With r2SCAN+rVV10 shifted to the HSE06 gap, we obtain for Gd2Cl5 in P21/m a theoretical onset energy in excess of the band gap E_g of 0.14 eV, a direct absorption onset at α = 10 μm⁻¹ of 2.01 eV, an α_direct at λ = 589 nm of 13 per μm and an ideal solar cell efficiency η (thickness L = 0.5 μm, direct absorption) of 27.8 %.

With r2SCAN+rVV10, we obtain for tetragonal Na2CuNbS4 in P-42m an E_form of -1.03 eV/atom.

With r2SCAN meta-GGA, we obtain for tetragonal Y2AuSi2 in P4/mbm a C_abs/V of a small sphere in water (400–700 nm) of 13 μm²/μm³ and a C_abs/V of a small sphere in water (700–1350 nm) of 5.8 μm²/μm³.

Calculations on triclinic Na4FeO4 in P-1 with r2SCAN+U yield an elastic constant C24 of -7.6 GPa, an elastic constant C25 of -3.4 GPa, an elastic constant C26 of 2.8 GPa, an elastic constant C34 of -1.6 GPa, an elastic constant C35 of 2.6 GPa and an elastic constant C36 of -4.9 GPa.

With r2SCAN+rVV10, we obtain for monoclinic C9H11NO4S in P21 a nitrogen electric field gradient (V_zz) of -10.2 ×10²¹ V/m², a nitrogen electric field gradient (EFG) asymmetry parameter of 0.34, a N NQCC (absolute value) of 5.03 MHz, a N NQR frequency ν_NQR (highest line) of 4.20 MHz, a sulfur electric field gradient (V_zz) of 3.63 ×10²¹ V/m² and a sulfur electric field gradient (EFG) asymmetry parameter of 0.10.

Calculations on SnGe2As3 in C2/m with r2SCAN+rVV10 shifted to the HSE06 gap yield a theoretical onset energy in excess of the band gap E_g of 0.42 eV, a direct absorption onset at α = 10 μm⁻¹ of 1.91 eV, an α_direct at λ = 589 nm of 16 per μm and an ideal solar cell efficiency η (thickness L = 0.5 μm, direct absorption) of 13.2 %.

With r2SCAN meta-GGA, we obtain for tetragonal Zr2WZn in P4/mmm a free-carrier plasma energy without interband screening of 4.78 eV, a lowest of the three principal unscreened plasma energies of 3.90 eV, a lowest plasmon energy of 18.20 eV, a solar absorptance at zero transmittance of 44 %, a visible light transmittance of a 10 nm film of 27 % and a width of the hyperbolic frequency range of 0.00 eV.

Calculations on HfCoAs in Pnma with r2SCAN meta-GGA yield a reflectivity for light of wavelength 450 nm of 48 %, a reflectivity for light of wavelength 550 nm of 47 %, a reflectivity for light of wavelength 633 nm of 52 % and a reflectivity for light of wavelength 650 nm of 52 %.

Calculations on cubic Ba4YSn3O12 in Im-3m with r2SCAN meta-GGA yield an average volume of barium atoms by Bader partitioning of 22.7 Å^3, an average volume of yttrium atoms by Bader partitioning of 11.5 Å^3, an average volume of tin atoms by Bader partitioning of 9.7 Å^3 and an average volume of oxygen atoms by Bader partitioning of 13.9 Å^3.

With r2SCAN meta-GGA, we obtain for cubic Ba6Ag16N in Im-3m a bare plasma frequency ω_pl of 3.21 eV, a root-mean-square Fermi velocity of 6.35 ×10⁵ m/s and a ρ_0λ product of 31.4 ×10⁻¹⁶ Ω m².

Calculations on tetragonal Ba2AgO4 in I4/mmm with r2SCAN meta-GGA yield a mean atomic volume of 16.1 Å^3/atom.

With r2SCAN+rVV10, we obtain for tetragonal ordered Mg0.5Cd0.5Te in I-42d a bulk elastic modulus of 40 GPa.

Measurements on Ag7NbS6 (Pc) find a volume of 20.50 Å³/atom (diffraction). With r2SCAN meta-GGA, we obtain for monoclinic Ag7NbS6 in Pc a mean atomic volume of 21.3 Å^3/atom.

With r2SCAN meta-GGA, we obtain for orthorhombic ZrNbB4 in Immm an average Bader charge of Zr of 1.67 e, an average Bader charge of Nb of 1.36 e and an average Bader charge of B of -0.76 e.

Calculations on Cr5Te2Se6 in C2/m with r2SCAN meta-GGA yield a NN Cr–Se separation of 2.46 angstrom and a NN Cr–Te separation of 2.75 angstrom.

With r2SCAN meta-GGA, we obtain for monoclinic SrAg(SeO3)2 in C2/c an Ag 4d orbital occupancy per atom of 9.4, a centroid of the occupied Ag 4d PDOS (E_VBM = 0) of -3.40 eV, a Se 4p orbital occupancy per atom of 2.1, a centroid of the occupied Se 4p PDOS (E_VBM = 0) of -5.22 eV, an O 2p orbital occupancy per atom of 4.9 and a centroid of the occupied O 2p PDOS (E_VBM = 0) of -3.05 eV.